First-principles data

Rb2MgI4 (P21/m); HSE06; calculated smallest direct band-gap energy Eg,dir: 4.62 eV; bandgap calculated with spin–orbit coupling (SOC): 4.38 eV
titanium oxydichloride (TiOCl2) (P63/mmc); HSE06+D3; calculated smallest direct band-gap energy Eg,dir: 2.37 eV; mass per unit volume: 3.03 g/cm3; energy relative to competing phases: 289 meV/atom [observed: TiOCl2 (cubic): density 2.44 g/cm³ (X-ray diffraction)]
KGaTe2 (I4/mcm); HSE06; calculated smallest direct band-gap energy Eg,dir: 1.64 eV
silicon monoselenide (SiSe) (C2/m); r2SCANh; calculated smallest direct band-gap energy Eg,dir: 0.71 eV; mass per unit volume: 3.23 g/cm3; energy relative to competing phases: 96 meV/atom
ordered Hg0.5Cd0.25Zn0.25Se0.25S0.75 (Cm); HSE06; calculated smallest direct band-gap energy Eg,dir: 1.21 eV
CuAu-ordered copper indium sulfide; HSE06; calculated smallest direct band-gap energy Eg,dir: 1.20 eV; mass per unit volume: 4.68 g/cm3; energy relative to competing phases: -80 meV/atom [observed: CuInS2 (chalcopyrite, I-42d): band gap 1.6 eV (single crystal, optical absorption), density 4.75 g/cm³]
Sn6SiO8 (F-43m); HSE06; calculated smallest direct band-gap energy Eg,dir: 2.56 eV
CsNiO2 (I-42d); r2SCAN+U; calculated smallest direct band-gap energy Eg,dir: 1.80 eV